Ti2PtPd [Cmmm] / PET-MAD-S 1.6 (machine-learned potential) / energy of formation -0.8 eV per atom
CdZn4Se2Te3 [R3m] / r2SCAN+D4 / mean electron mass 0.11 electron masses
NiAs-type BaO [P63/mmc], started as P63/mmc / PBEsol+D3(BJ) / volume 19 Å³ per atom
SrAl2GaSi [I4mm] / rev-vdW-DF2 / energy of formation -0.3 eV per atom
AlAsO4 [P3121], +0.75% biaxial strain in the (0001) plane / PET-OMat-S (machine-learned potential) (remark: without LO-TO splitting) / top optical phonon 987 cm⁻¹
B7P2As3Sb2 [R3m] / DFT (r2SCAN) / energy of formation 0.0 eV per atom
TiAgAu [I4mm] / DFT (r2SCAN) / net moment 0.2 μB per atom
Y5Si2O12 [C2/m] / DFT (r2SCAN) / volume 12 Å³ per atom
AgCuIn [I4mm] / PET-MAD-S 1.6 (machine-learned potential) / volume 17 Å³ per atom
Ti2GeSi3 [Cm] / DFT (r2SCAN) / density of states within about 0.2 eV of the Fermi level 0.442 states/eV per atom / Drude plasma energy (mean over directions) 6.071 eV / resistivity times mean free path, ρλ (mean over directions) 9.915 10⁻¹⁶ Ω m²
Cs2KMoF6 [Fm-3m] / HSEsol / highest zone-centre vibration of the computed cell 544.1 cm⁻¹ / largest spin moment on one atom 1.949 μB
Nb4Se3S [P-6m2] / DFT (PBEsol) / density of states within about 0.4 eV of the Fermi level 0.587 states/eV per atom / shear modulus (Hill average) 90.29 GPa / Young's modulus (Hill average) 228.3 GPa / elastic constant C11 242.1 GPa / elastic constant C12 101.3 GPa / elastic constant C13 118.1 GPa
WInO4 [Cmmm] / PET-MAD-S 1.6 (machine-learned potential) (remark: without LO-TO splitting) / top optical phonon 867 cm⁻¹
SnO2 [Pa-3], on the lattice of PbO2 / DFT (r2SCAN) / mean distance to the nearest neighbour 2.195 Å / mean distance from the Sn site to its 6 nearest neighbours 2.195 Å
BiAuOSe [Cmme] / HSE03 / calculated band gap 0.2 eV
Li2UO4 [I4/mmm] / DFT (PBEsol) / lowest optical phonon at the zone centre (negative if imaginary) -223.8 cm⁻¹ / mean electronic relative permittivity 4.151 / long-wavelength refractive index (mean over directions) 2.037 / birefringence (extraordinary less ordinary index) -0.293
AgZnGaS3 [Cm] / DFT (PBEsol) / bulk modulus 74 GPa
Fe3MgSn2 [P6/mmm] / HSE12s (remark: doubtful; without LO-TO splitting) / top optical phonon 276 cm⁻¹
Ga3AlAs3Bi [R3m] / DFT (r2SCAN) / volume 25 Å³ per atom
Cu3Ti [Fm-3m] / hybrid DFT (HSE06) (remark: without LO-TO splitting) / top optical phonon 267 cm⁻¹
GaAlTeS [P3m1], -2.4% biaxial strain parallel to (0001) / r2SCAN+D3(BJ) / volume 25 Å³ per atom
YClBr2 [C2/m] / mBEEF (remark: doubtful: it includes the strain energy of another functional's geometry) / energy of formation -2.4 eV per atom
InGaN2 [R3m] / DFT (PBEsol) / volume 13 Å³ per atom
GaAlSb2 [P3m1] / GW (G0W0 from PBE) / calculated band gap 0.7 eV
BaHBrCl [Pm], at 1 GPa / hybrid DFT (HSE06) / lattice constant a 5.277 Å / lattice constant b 5.328 Å / lattice constant c 7.516 Å / density 3.988 g/cm³ / mean distance to the nearest neighbour 2.489 Å / shortest distance from Br to its first shell of neighbours 2.864 Å
Zr4CoAg [P4/mmm] / hybrid DFT (HSE06) / density of states within about 0.2 eV of the Fermi level 0.406 states/eV per atom / spin polarisation near the Fermi level -30.14 % / largest spin moment on one atom 1.759 μB
AgVF6 [C2/m] / hybrid DFT (HSE06) / calculated band gap 2.1 eV
Zr2AgAl3 [R-3m] / DFT (PBEsol) / volume 18 Å³ per atom
MnWB4 [Immm] / vdW-DF-C09 / net moment 0.5 μB per atom
TaRu3B [Pm-3m] / hybrid DFT (HSE06) / calculated band gap 0.0 eV
La2Ir3Ge [R-3m] / DFT (r2SCAN) / density of states within about 0.2 eV of the Fermi level 0.566 states/eV per atom
SbF3 [Ama2], at 0.5 GPa / rVV10 / volume 15 Å³ per atom [experimental value: SbF3 (Ama2) at ambient pressure: volume 16.76 Å³/atom (diffraction)]